Simulation summary

Ag3VO4 [C2/c], -0.75% biaxial strain in the (001) plane
functional: r2SCAN
volume: 14 Å³ per atom
expt.: unstrained Ag3VO4 (C2/c): volume = 14.55 Å³/atom (153 K, diffraction)

CdMnSe2 [Pm, no. 6]
functional: r2SCAN
volume: 27 Å³ per atom

iridium (Ir), at 4 GPa
functional: MEAM (force field)
volume: 14 Å³ per atom
expt.: Ir (Fm-3m) at ambient pressure: volume = 14.15 Å³/atom (diffraction)

In3PSb2 [I4/mmm, no. 139], +1.6% uniaxial strain along [100]
functional: r2SCAN
volume: 26 Å³ per atom

AuIn3 [C2/m, no. 12], -1.5% biaxial strain in the (001) plane
functional: PET-MAD-S 1.6 (machine-learned potential)
remark: doubtful: it relaxed to a cell whose proportions differ from the given one's by over 8%
volume: 24 Å³ per atom

PbCdF4 [P4/mmm, no. 123]
functional: LDA
volume: 14 Å³ per atom

Zr2N2O [P21/m, no. 11], +1.5% biaxial strain in the (001) plane
functional: PBE
volume: 13 Å³ per atom

MgZnO2 [I41/amd, no. 141]
functional: PBE+D3(BJ)
volume: 10 Å³ per atom

SnSc2Te4 [I-4m2]
functional: PBEsol
volume: 30 Å³ per atom

AlB3N4 [P3m1, no. 156], -1% biaxial strain in the (11-20) plane
functional: PET-MAD-S 1.6 (machine-learned potential)
volume: 7 Å³ per atom

K2NaV6O13 [C2/m]
functional: PBE+U
volume: 12 Å³ per atom

Na3LiNb4O12 [C2, no. 5], +0.75% biaxial strain in the (001) plane
functional: r2SCAN
volume: 14 Å³ per atom

breathing pyrochlore CuInCr4S8
functional: PBE
volume: 19 Å³ per atom

ScInN2 [P4/mmm, no. 123]
functional: SevenNet-l3i5+D3(BJ) (machine-learned potential)
volume: 12 Å³ per atom

CdSbInS4 [I-4, no. 82]
functional: PET-OMAD-S (machine-learned potential)
volume: 26 Å³ per atom

PtNi3SiGe3 [Pm, no. 6], -3.6% biaxial strain in the (001) plane
functional: PET-OMat-S (machine-learned potential)
volume: 14 Å³ per atom

CuAlNBr [I212121, no. 24], -1.6% biaxial strain in the (001) plane
functional: PET-MAD-S 1.6 (machine-learned potential)
volume: 16 Å³ per atom

RuVO4 [Cmmm, no. 65], -0.5% biaxial strain in the (001) plane
functional: PBEsol+U
volume: 10 Å³ per atom

CeHf3Si4 [Pm, no. 6], +1% uniaxial strain along [100]
functional: r2SCAN
volume: 18 Å³ per atom

Pb2SiGe3 [P3m1], +3% biaxial strain in the (0001) plane
functional: PET-OMat-S (machine-learned potential)
volume: 31 Å³ per atom

HfZrTaN3 [P21/m, no. 11]
functional: PBE
volume: 11 Å³ per atom

Y2CoGa8 [P4/mmm, no. 123]
functional: PBE
volume: 18 Å³ per atom

PtNi3Si4 [Pm, no. 6]
functional: PET-OMat-S (machine-learned potential)
volume: 13 Å³ per atom

B4SbP3 [P-43m, no. 215], +3% biaxial strain in the (110) plane
functional: PET-OMat-S (machine-learned potential)
volume: 14 Å³ per atom

Pt2Bi [P4/nmm, no. 129], +0.5% biaxial strain in the (100) plane
functional: PET-OMAD-S (machine-learned potential)
volume: 19 Å³ per atom

alpha-titanium, +1% biaxial strain in the (0001) plane
functional: PBEsol
volume: 17 Å³ per atom
expt.: unstrained Ti (P63/mmc): volume = 17.66 Å³/atom (diffraction)

HfW2Si6 [C222, no. 21]
functional: PBEsol
volume: 14 Å³ per atom

Ba2HfRuO6 [P4/mmm, no. 123], -1.6% biaxial strain in the (001) plane
functional: SevenNet-0 (machine-learned potential)
remark: not the ground state
volume: 14 Å³ per atom

TiTaAl2 [C2/m, no. 12], -0.75% uniaxial strain along [010]
functional: LDA
volume: 16 Å³ per atom

Cs2HgF4 [I4/mmm, no. 139], +3% biaxial strain in the (001) plane
functional: MACE-MPA-0+D3(BJ) (machine-learned potential)
volume: 24 Å³ per atom

Ta3S2 [Aem2], +1.5% biaxial strain in the (100) plane
functional: PBE
volume: 19 Å³ per atom
expt.: unstrained Ta3S2 (Aem2): volume = 18.05 Å³/atom (diffraction)

BaSi6N8 [Imm2, no. 44], +0.5% biaxial strain in the (100) plane
functional: PBE
volume: 12 Å³ per atom